{"formula": "rhombohedral AlTa", "sg": "R-3m, No. 166", "case": "(11-20)-oriented surface, 5.8 Å film", "xc": "PET-OMat-S (machine-learned potential)", "surface energy [J/m²]": 1.75}
{"formula": "hexagonal Sn3Rb", "sg": "P63/mmc, No. 194", "case": "(0001)-oriented surface, 5.4 Å film", "xc": "DFT (PBEsol)", "mean distance to the nearest neighbour [Å]": 3.237, "distance between the film's outermost nuclei [Å]": 3.323, "shortest distance between two atoms [Å]": 3.033}
{"formula": "Rh3Si2", "sg": "P-3m1", "xc": "DFT (PBEsol)", "volume [Å³ per atom]": 13.7}
{"formula": "hexagonal InPtLa", "sg": "P-62m, No. 189", "case": "(10-10)-oriented surface, 13.2 Å film", "xc": "r2SCAN meta-GGA", "surface energy [J/m²]": 1.15}
{"formula": "w-BN", "sg": "P63mc, No. 186", "case": "(10-10)-oriented surface, 6.6 Å film", "xc": "HSE06@PBE", "calculated band gap [eV]": 5.46, "measured": "bulk BN (phase not stated): band gap = 6.4 eV (300 K, indirect)"}
{"formula": "tetragonal GeSi3", "sg": "P-4m2, No. 115", "xc": "DFT (PBEsol)", "lattice constant a [Å]": 3.879, "lattice constant c [Å]": 5.484}
{"formula": "monoclinic Zr2HfSe5Te", "sg": "Cm, No. 8", "xc": "PBE+D3(BJ)", "calculated band gap [eV]": 0.00}
{"formula": "Li2SnN2", "sg": "P-3m1", "xc": "PW91", "volume [Å³ per atom]": 10.6}
{"formula": "rhombohedral SnMn3N", "sg": "R-3m, No. 166", "xc": "PBE+rVV10L", "density of states within about 0.4 eV of the Fermi level [states/eV per atom]": 0.689, "largest spin moment on one atom [μB]": 2.595, "measured": "SnMn3N (T1 tetragonal (c/a > 1)): ordered moment = 3.5 μB (for Mn, Mn(III) site, approximate, preliminary data, neutron diffraction)"}
{"formula": "PbCl2", "sg": "Fm-3m", "xc": "DFT (PBEsol)", "volume [Å³ per atom]": 27.5, "measured": "PbCl2 (Pnma): volume = 25.91 Å³/atom (diffraction)"}
{"formula": "hexagonal Na3P", "sg": "P63/mmc, No. 194", "case": "(0001)-oriented surface, 8.8 Å film", "xc": "r2SCAN meta-GGA", "ionization energy [eV]": 2.69}
{"formula": "hexagonal InSc2", "sg": "P63/mmc, No. 194", "case": "(10-10)-oriented surface, 12.9 Å film", "xc": "DFT-LDA", "remark": "doubtful: it includes the strain energy of another functional's geometry", "surface energy [J/m²]": 1.53}
{"formula": "α-quartz SiO2", "sg": "P3221, No. 154", "case": "(0001)-oriented surface, 12.7 Å film", "xc": "DFT (PBEsol)", "surface energy [J/m²]": 2.40, "measured": "SiO2 (quartz, P3121): mean surface energy = 0.78 J/m² (powder)"}
{"formula": "orthorhombic Ga2S3", "sg": "Imm2, No. 44", "case": "(100)-oriented surface, 5.4 Å film", "xc": "HSE06 hybrid DFT", "calculated smallest direct gap [eV]": 3.092, "measured": "bulk Ga2S3 (Cc): band gap = 3.2 eV"}
{"formula": "monoclinic SnSSe", "sg": "Cm, No. 8", "case": "sheet, 2 layers", "xc": "HSE06 hybrid DFT", "remark": "doubtful", "ionization energy [eV]": 6.53}
{"formula": "orthorhombic MoZrSi", "sg": "Fmmm, No. 69", "case": "(110)-oriented surface, 8.8 Å film", "xc": "DFT (PBE)", "work function [eV]": 3.81}